Compound & Space group & Method & n & Linear birefringence & experiment \\
\hline
scheelite-type lead(II) tungstate & #88 & r2SCAN, of the electrons alone, at long wavelengths & 2.137 & 0.062 & refractive index 2.3 (single crystal), size of the birefringence 0.08 (stolzite, at 589 nm) \\
ordered BeIn$_{0.75}$Al$_{1.25}$S$_4$ & #6 & r2SCAN, of the electrons alone, at long wavelengths & 2.483 & 0.034 & - \\
MgH$_2$F$_4$ & #14 & r2SCAN, of the electrons alone, at long wavelengths & 1.375 & 0.067 & - \\
H3IO2 & P-1 & r2SCAN, of the electrons alone & 1.753 & 0.208 & - \\
boron nitride & #160 & r2SCAN, of the electrons alone & 2.112 & 0.032 & BN (hexagonal layered (hBN), P63/mmc): size of the birefringence 0.9 (single crystal, at 250 nm, optically negative, imaging spectroscopic ellipsometry); BN (phase not stated): refractive index 2.117 (at 589 nm, 4-coordinate polymorph) \\
Hg2As3Cl & C2/c & r2SCAN, of the electrons alone, at long wavelengths & 3.301 & 0.370 & - \\
CoBC$_4$N$_4$ & #15 & r2SCAN, of the electrons alone, at long wavelengths & 3.010 & 2.330 & - \\
KN3 & C2/m & r2SCAN, of the electrons alone & 1.556 & 0.391 & KN3 (I4/mcm): size of the birefringence 0.14 (at 589 nm, approximate value) \\
SrPb$_3$S$_4$ & #221 & r2SCAN, of the electrons alone & 3.382 & 0.000 & - \\